We ran HSE06 hybrid DFT on Rb2K2AuBr2Cl (space group P2/m) and found that its shortest K–neighbor distance in the first coordination shell is 3.351 Å and its maximum first-shell bond length around potassium is 3.454 Å.
When InAlNAs (space group R3m) is calculated with GGA-PBEsol, the average volume per atom is 18.4 Å^3/atom.
We ran LAK on CdBe4S3Te2 (space group Imm2) (+2.25% shear strain between [001] and [100]) and found that its electron effective mass m* is 0.62 mₑ.
In experiments on LaSF (P4/nmm), the band gap is 2.8 eV (optical absorption edge). We ran evGW0@r2SCAN on PbFCl-type LaSF and found that its calculated band gap is 3.18 eV.
We ran r2SCAN meta-GGA on HFeOSe (space group Pm) (-3% biaxial strain in the (010) plane, other dimensions held) and found that its calculated band gap is 0.00 eV.
We ran r2SCAN meta-GGA on RhCo2Ni (space group Pmm2) (+1.5% biaxial strain in the (001) plane, other dimensions held) and found that its magnetic moment is 1.35 μB per atom.
When ZnSnGePAs (space group P1) (-2% biaxial strain in the (001) plane) is calculated with PET-OMAD-S (machine-learned potential), the average volume per atom is 20.9 Å^3/atom.
When V3PO7 (space group R3m) (spins parallel) is calculated with GGA-PBEsol, the cell length a is 8.028 Å, the c lattice constant is 6.810 Å, the density is 3.877 g/cm³ and the average nearest-neighbor distance is 1.726 Å.